First-principles data

tetragonal LuMgTi4Co6 in I4/mmm by PBEsol+DMFT -> largest persistent d-electron local moment in the paramagnet 0.389 Bohr magnetons, maximum instantaneous local moment of a d shell 1.616 Bohr magnetons, ratio of the quasiparticle effective mass to the band mass 1.552
trigonal TiMoS2Te2 in P3m1 by TM (remark: doubtful: it includes the strain energy of another functional's geometry) -> E_f -0.79 eV/atom
monoclinic Zr2S3Se in Pm by r²SCAN0 -> calculated band-gap energy 2.34 eV
tetragonal AuGaTe2 in I-42d by SOGGA -> bulk modulus 57 GPa
tetragonal PdNi2In in P4/mmm by MACE-MPA-0 (machine-learned potential) -> lowest zone-center optical phonon frequency (negative if imaginary) 94.71 cm-1
trigonal LaYGa2In2 in P-3m1 by HSE -> calculated band-gap energy 0.00 eV
monoclinic Mg2SiGeN4 in Pc by r²SCAN -> hole effective mass m_h* harmonically averaged over directions 1.667 m0, highest phonon frequency at q = 0 for the cell used in the calculation 894.1 cm-1, mixing energy relative to MgSiN2 and MgGeN2 in the Pna21 structure 2.766 meV per atom
monoclinic MgSnP2O8 in C2/m by PET-OMAD-S (machine-learned potential) -> Hill shear modulus 60.52 GPa, Hill-averaged Young's modulus 145.2 GPa, Poisson's ratio from the Hill-averaged bulk and shear moduli 0.200, polycrystalline longitudinal elastic wave velocity v_l 6.340 km/s, shear sound speed (polycrystalline) 3.883 km/s, Debye temperature from elastic constants 565.8 K
Ca4Cd in I4/m by HSE (remark: without LO-TO splitting) -> highest phonon wavenumber at q = 0 (without LO–TO splitting) 161 cm-1
rhombohedral Al7P5Sb2 in R3m by r²SCAN+SOC (remark: doubtful: it includes the strain energy of another functional's geometry) -> E_f -0.54 eV/atom
rhombohedral TaW2B6 in R-3m, ε_[11-20] = -0.5%, uniaxial by PET-OMAD-S (machine-learned potential) -> lowest zone-center optical phonon frequency (negative if imaginary) 95.42 cm-1
tetragonal BaGaAlTe4 in P4/nbm by PET-OMat-S+D3(BJ) (machine-learned potential) -> E_f -0.81 eV/atom
SrTiO3 in P21/m by GGA-PBEsol -> atomic volume 16.1 A^3/atom [expt.: SrTiO3 (Pm-3m): volume = 11.85 Å³/atom (diffraction)]
cubic MgIn3O in Pm-3m, at the lattice parameters of MgY3O by r²SCAN -> calculated band-gap energy 0.00 eV
SrReF6 in R-3 by GGA-PBEsol -> lowest zone-center optical phonon frequency (negative if imaginary) 21.36 cm-1
anti-ThCr2Si2-type Gd2BiO2, under biaxial strain of +1% in the (001) plane by r²SCAN -> magnetization M 2.80 μB per atom